Calculated properties

Crystal; Symmetry; Case; Method; Remark; Result; measured
InGaAlAs3; P3m1; (11-20) surface, 4.2 Å film; LDA; -; conduction band minimum below the vacuum level 3.71 eV; -
α-Ga2O3; R-3c; (0001) surface, 4.5 Å film; HSE06@PBE; -; conduction band minimum below the vacuum level 3.32 eV; Ga2O3 (C2/m): electron affinity = 4 eV
GeMn3(0001) surface; P6_3/mmc, No. 194; 6.2-Å-thick slab; PBEsol; doubtful; workfunction 4.65 eV; -
Al3CdGaO8Zn; R3m, No. 160; neutral oxygen vacancy (V_{O}) (next to 3 Al and 1 Zn), 28-atom supercell, referenced to the pure elements; r2SCAN; doubtful: it includes the strain energy of another functional's geometry; formation enthalpy 6.44 eV; -
Co2FePd2(100) surface; C2/m, No. 12; 10.9-Å-thick slab; PET-OMat-S (machine-learned potential); -; specific surface energy 1.98 J/m2; -
CoGeNiSi(001) surface; P2_1, No. 4; 4.6-Å-thick slab; SevenNet-l3i5 (machine-learned potential); -; specific surface energy 0.90 J/m2; -
Ge2Si; P-1, No. 2; antimony at the germanium position (Sb_{Ge}) (site 3 of 4), 1 out of 16; optB88-vdW; doubtful; substitution energy E_sub 0.78 eV; -
SSb2SeTe; R3m, No. 160; 2D slab, 1L; PBE+D3(BJ); -; "average distance from each atom to its closest neighbor 2.824 Å; thickness between the outermost atoms 7.062 Å; cell length a 4.044 Å"; -
As4Te3Se3; -; sheet; PET-OMAD-S (machine-learned potential); -; mixing enthalpy ΔH_mix with respect to As2Se3 and As2Te3 in the same 2D structure 5.732 meV per atom; -
AlN; Fm-3m, No. 225; carbon at the nitrogen position (C_{N}), doped with 3.7% carbon; r2SCAN; doubtful; "M_tot per cell 1 μB; largest local magnetic moment (spin contribution) 0.275 μB"; -
NiPtSi2; Pmn2_1, No. 31; -; WC; -; mean density of states in a window of roughly ±0.2 eV centred on EF 0.271 states/eV per atom; -
GeS4Sn; -; 2D slab; PBE+D3(BJ); -; VBM depth below vacuum 6.36 eV; -
CoLaSi; P4/nmm, No. 129; neutral cobalt antisite on the silicon site (Co_{Si}), 24-atom supercell, referenced to the pure elements; r2SCAN; doubtful: it includes the strain energy of another functional's geometry; formation enthalpy 3.28 eV; -
CNTa4; P-3m1, No. 164; -; WC; -; mean density of states in a window of roughly ±0.4 eV centred on EF 0.350 states/eV per atom; -
BrClCuLi(11-20) surface; P3m1, No. 156; 9.7-Å-thick slab; PBE; -; VBM depth below vacuum 5.14 eV; -
nadorite (ClO2PbSb); -; gallium at the lead position (Ga_{Pb}), 1 out of 6; HSE06; doubtful; calculated width of the largest electronic gap close to EF 1.651 eV; -
hcp Ag; P63/mmc; -; SCC-DFTB (tight binding); -; cell volume per atom 19.3 Å³ per atom; volume = 17.81 Å³/atom (diffraction)
MoNa2O6Zr; R3, No. 146; -; PBE; -; "volumetric mass density 4.371 g cm⁻³; average distance from each atom to its closest neighbor 2.034 Å; cell length a 5.576 Å; length of lattice vector c 13.93 Å; average distance from Na to its 3 nearest neighbors 2.437 Å"; -
BiF6Na(001) surface; Fm-3m, No. 225; 13.0-Å-thick slab; SevenNet-0 (machine-learned potential); -; specific surface energy 0.04 J/m2; -
AlN3Sc2; Cmc2_1, No. 36; -; SevenNet-l3i5 (machine-learned potential); -; E_form -1.62 eV atom⁻¹; -
TaNbC2; P4/mmm; (110) surface, 6.6 Å film; PBEsol; doubtful; mean density of states in a window of roughly ±0.2 eV centred on EF 0.417 states/eV per atom; -
Cs2HfS3; P21/m; -; PBEsol; -; "cell length a 8.266 Å; unit-cell edge length b 3.856 Å; length of lattice vector c 10.81 Å; volumetric mass density 5.248 g cm⁻³; average distance from each atom to its closest neighbor 2.761 Å; angle between the a and c axes of the conventional cell 97.09 deg"; -
AlAsInSb(11-20) surface; R3m, No. 160; 4.4-Å-thick slab; PW91; doubtful: it includes the strain energy of another functional's geometry; specific surface energy 0.35 J/m2; -
TaV4Mo; F-43m; neutral B interstitial, 24-atom cell; PBEsol; -; largest host-atom relaxation distance 0.495 Å; -